DFT results

crystal & symmetry & case & theory & remark & result & expt. \\
\hline
FeGe2 & P42/mnm & - & RPA@r2SCAN & - & E$_{form}$ 0.05 eV/atom & - \\
trigonal Ga$_{3}$NPSb & #156 & +2.25% shear strain between [0001] and [11-20] & PET-OMat-S (machine-learned potential) & without LO-TO splitting & highest phonon wavenumber at q = 0 (without LO–TO splitting) 516 1/cm & - \\
tetragonal Au$_{3}$AsTe$_{4}$ & #121 & +2.25% biaxial strain in the (001) plane & PET-OMAD-S (machine-learned potential) & without LO-TO splitting & highest phonon wavenumber at q = 0 (without LO–TO splitting) 175 1/cm & - \\
Au2Ga2Te3Se & C2 & - & r2SCANh & doubtful: it includes the strain energy of another functional's geometry & energy relative to the composition-weighted average of AuGaTe$_{2}$ and AuGaSe$_{2}$ in their I-42d forms 8.672 meV per atom & - \\
trigonal As$_{5}$P$_{3}$ & #156 & +1% uniaxial strain along [11-20] & r2SCAN+D3(BJ) & - & near-Fermi-level density of states (DOS, window half-width ≈ 0.2 eV) 0.121 states/eV per atom; total energy per atom referenced to zero strain 0.879 meV per atom; σ (uniaxial, tension positive) 1.200 GPa & - \\
tetragonal YRu$_{2}$P$_{2}$ & #139 & - & PET-OMat-S (machine-learned potential) & - & average volume per atom 15.7 Å³/atom & - \\
hexagonal Ti$_{2}$PtNiAl$_{2}$ & #187 & - & DFT (r2SCAN) & - & near-Fermi-level density of states (DOS, window half-width ≈ 0.2 eV) 0.735 states/eV per atom; Drude ħω_p (rms average over x, y and z) 4.774 eV; Drude ħω_p (ab-plane component) 3.152 eV; c-axis Drude plasma frequency 6.965 eV; direction-averaged resistivity scaling figure of merit (ρ$_{0λ}$) 9.493 10⁻¹⁶ Ω m²; basal-plane ρλ 20.08 10⁻¹⁶ Ω m² & - \\
KMgN3O6 & R3 & - & DFT (PBEsol) & - & theoretical smallest direct gap 2.604 eV & - \\
tetragonal ScIrGa$_{5}$ & #123 & - & DFT (PBEsol) & - & average volume per atom 16.8 Å³/atom & - \\
chalcopyrite CuGaTe$_{2}$ & - & +3% uniaxial strain along [110] & DD-PBE0 & - & theoretical VBM–CBM gap 0.79 eV & unstrained CuGaTe2 (I-42d): band gap = 1.2 eV \\
Hg2Mn2S3Te & Pm & on the lattice of Pb2Mn2S3Te & DFT (r2SCAN) & - & theoretical VBM–CBM gap 0.25 eV & - \\
HfTeH2 & R3m & - & optB88-vdW & - & θ$_{D}$^el 351.1 K & - \\